Calculated properties

MACE-MPA-0 (machine-learned potential) predicts that K$_2$NaTa$_3$O$_9$ (space group P$\bar{3}$m1, no. 164) (-1.6% biaxial strain in the (0001) plane) has a cell volume per atom of 12.7 Å^3/atom.

r2SCAN predicts that InSc$_4$N$_5$ (space group I4/m, no. 87) (-1.5% biaxial strain in the (001) plane) has a cell volume per atom of 11.5 Å^3/atom.

r2SCAN gives CaNiF$_6$ (space group R$\bar{3}$, no. 148) (+2.4% biaxial strain in the (11-20) plane) a cell volume per atom of 12.9 Å^3/atom.

r2SCAN gives orthorhombic LaTaO$_4$ (+3% uniaxial strain along [100]) a cell volume per atom of 13.9 Å^3/atom. Experiment gives unstrained LaTaO4 (Cmc21) a volume of 13.63 Å³/atom (diffraction).

HSE06 gives Ta$_4$Pd$_3$Au (space group Pm, no. 6) a cell volume per atom of 16.7 Å^3/atom.

SevenNet-l3i5 (machine-learned potential) predicts that FeB-type MnB (space group Pnma) has a cell volume per atom of 8.5 Å^3/atom. In experiments on MnB (Pnma), the volume is 8.58 Å³/atom (diffraction).

PET-MAD-S 1.6 (machine-learned potential) gives ZrPt6Cu (space group P4/mmm) (at 16 GPa) a cell volume per atom of 14.3 Å^3/atom.

r2SCAN gives ZrTaV$_4$ (space group Cm, no. 8) a cell volume per atom of 15.7 Å^3/atom.